Simulation summary

With HSE06, on the structure from r2SCAN+rVV10, of the electrons alone, at long wavelengths, we obtain for 2H-MoSe2 a birefringence at the HSE06 level of 1.463 and a refractive index n (HSE06) of 3.529. In the lab, MoSe2 (P63/mmc) shows a size of the birefringence of 1.44 (layered, uniaxial, at 1550 nm, optically negative, spectroscopic ellipsometry) and a refractive index of 4.83 (2H, at 750 nm, Kramers-Kronig reflectivity).